Computed values

We ran HSE06 on orthorhombic Ag2 As1 O8 P1 Sr2 (Amm2) (+1% uniaxial strain along [010]) and found that its calculated Eg is 3.37 eV.
When monoclinic Be1 Mg1 N3 P1 (Cm) is calculated with sX-LDA, the calculated Eg is 4.98 eV.
In experiments on Ba2BiTaO6 (R-3), the band gap is 3.2 eV (film, 40 nm, optical absorption). We ran optB86b-vdW on monoclinic Ba₂BiTaO₆ (-1% uniaxial strain along [001]) and found that its calculated Eg is 2.53 eV.
When hexagonal As2 Ga3 P1 (P6₃mc) is calculated with r2SCAN, the calculated Eg is 1.18 eV.
When rhombohedral F6 Ir1 Lu1 (R3̄) is calculated with HSE06, the calculated Eg is 4.57 eV.
When cubic Ag1 F6 Te1 (Fm3̄m) (+1.6% biaxial strain in the (111) plane) is calculated with HSE06, the calculated Eg is 0.00 eV.
We ran GW (G0W0@PBEsol) on monoclinic Ba1 O6 Sb2 (C2/m) and found that its calculated Eg is 3.94 eV.
We ran r²SCAN50 on monoclinic Au2 Cs2 Te4 Th1 (C2/m) and found that its calculated Eg is 3.38 eV.
When tetragonal Co2 Ge2 Y1 (I4/mmm) (+3% biaxial strain in the (001) plane) is calculated with AM05, the calculated Eg is 0.00 eV.
When trigonal S3 Te1 Ti1 W1 (P3m1) is calculated with HSE03, the calculated Eg is 0.00 eV.
When hexagonal Ca1 Sn1 Zn1 (P6₃/mmc) (on the lattice of BaZnSn) is calculated with HSE06, the calculated Eg is 0.00 eV.
We ran HSE06 on tetragonal Cd4 S1 Se2 Te1 (I4̄2m) and found that its calculated Eg is 1.52 eV.
We ran r²SCAN+rVV10 on rhombohedral N2 Si1 Zn1 (R3m) (at 2.5 GPa) and found that its calculated Eg is 1.17 eV.
When orthorhombic La1 Pd1 Si1 Zn2 (Imm2) is calculated with WC, the calculated Eg is 0.00 eV.
We ran HSE06 on tetragonal Al2 Hf1 N4 Zn1 (I4̄2m) and found that its calculated Eg is 3.71 eV.
When LiSrP (Cmcm) is calculated with optB88-vdW, the calculated Eg is 1.50 eV.
Experimentally, unstrained CuGaO2 (R-3m) has a band gap of 2.55 eV (powder, optical absorption). We ran LDA on delafossite CuGaO2 (R-3m) (-0.8% uniaxial strain along [0001]) and found that its calculated Eg is 1.24 eV.
When cubic Ba1 Cr1 O6 Sr1 Ta1 (F4̄3m) is calculated with HSE06 (remark: not the ground state), the calculated Eg is 3.77 eV.
When tetragonal Ni1 Ti2 (I4/mmm) is calculated with HSE06, the calculated Eg is 0.00 eV.
We ran HSE06 on tetragonal Ag1 Cd1 Cu1 Si1 Te4 (I4̄) and found that its calculated Eg is 1.16 eV.
When trigonal Cl6 Cs2 Na1 Rh1 (P3̄m1) is calculated with LDA, the calculated Eg is 1.59 eV.
When AgInSTe (I212121) is calculated with PBEsol, the calculated Eg is 0.15 eV.
We ran HISS+SOC on tetragonal La1 Mg2 Zn2 (I4/mmm) (-2% biaxial strain in the (110) plane) and found that its calculated Eg is 0.00 eV.
We ran GW (G0W0@r²SCAN) on tetragonal Cl6 In1 Se1 Tl1 (I4̄) (-2.4% uniaxial strain along [001], other dimensions held) and found that its calculated Eg is 3.62 eV.